Within DFT-LDA, ordered In$_{0.5}$Ga$_{0.5}$P [Pmn2$_{1}$, no. 31] is found to have a calculated smallest direct gap of 0.773 eV. In the lab, In0.5Ga0.5P (alloy, F-43m) shows a band gap of 1.9 eV (295 K).

Within r²SCAN+D3(BJ), an isolated sheet of 2H-WSSe [P6$_{3}$mc, no. 186] (layer count 2) (remark: doubtful) is found to have an electron affinity of 4.76 eV.

A (001) slab of B19 MoPt (9.8 Å slab) was studied in DFT-LDA, where its mean distance to the nearest neighbour equals 2.677 Å, its distance between the film's outermost nuclei equals 7.872 Å and its shortest distance between two atoms equals 2.661 Å.

I substituting for Se (next to 3 Bi) in a sheet of Bi3SbSe3Te3 (1 in 6) was studied in DFT-LDA (remark: doubtful), where its net spin moment of the cell equals 0.000 μB and its largest spin moment on one atom equals 0.000 μB.

Within PBEsol+D3(BJ), neutral antisite Te on the Sb sublattice (Te$_{\mathrm{Sb}}$) in BiSbTe$_{3}$ [C2/m, no. 12] (30-atom host supercell, chemical potentials taken from the elemental phases) is found to have a formation energy of 0.73 eV.

Within PBE+D3(BJ), neutral antisite Ta on the Mo sublattice (Ta$_{\mathrm{Mo}}$) (site 2 of 2) in TaWMo$_{2}$Se$_{8}$ [Pmm2, no. 25] (24-atom host supercell, chemical potentials taken from the elemental phases) is found to have a formation energy of -0.31 eV.

A (001)-cut slab of NiS (approximately 14 Å thick, with O on the outermost S sites) was studied in DFT (PBEsol), where its work function equals 5.50 eV.

Within DFT (PBE), the (10-10) surface of wurtzite GaN [P63mc] (5.6 Å film) is found to have an ionization potential of 5.71 eV. As measured, GaN (P63mc) has an ionisation energy of 7.5 eV (p-type; sum of electron affinity and band gap).

Within DFT (PBE), Al$_{8}$GeP$_{7}$ [P$\bar{4}$m2, no. 115] (far configuration) is found to have a calculated widest gap near the Fermi level of 0.831 eV and a calculated gap between filled and empty levels of 0.000 eV.

A neutral missing Ti atom (v$_{\mathrm{Ti}}$) (next to 8 Al, 2 Ta and 2 Ti) in TiTaAl$_{2}$ [C2/m, no. 12] (36 atoms per supercell) was studied in r2SCAN meta-GGA, where its density of states within about 0.4 eV of the Fermi level equals 0.584 states/eV per atom.

A (100) slab of ordered In$_{0.6}$Ga$_{0.4}$P$_{0.6}$As$_{0.4}$ [Imm2, no. 44] (8.3 Å slab) was studied in RPBE (remark: doubtful: it includes the strain energy of another functional's geometry), where its surface energy equals 0.44 J/m2.

Ag2As2S3TeSe2 [Cm] was studied in r2SCAN meta-GGA (remark: doubtful: it includes the strain energy of another functional's geometry), where its energy of mixing from Ag2As2S3Te3 and Ag2As2S3Se3 in the Cm structure equals 2.420 meV/atom.

Within AM05, SnGe2Se3 [P3m1] is found to have a calculated smallest direct gap of 0.241 eV.

C at the N position (C$_{\mathrm{N}}$) (next to 3 Al and 1 Ga) in ordered Ga$_{0.5}$Al$_{0.5}$N [Pmn2$_{1}$, no. 31] (1 out of 16) was studied in DFT (PBEsol), where its net spin moment of the cell equals 0.999 μB and its largest spin moment on one atom equals 0.269 μB.

InGaTe2 [P63mc] was studied in PBE+D3(BJ), where its volume equals 32.6 Å³/atom.

NbNO [I4$_{1}$md, no. 109] was studied in DFT (PBE), where its formation energy equals -1.71 eV/atom.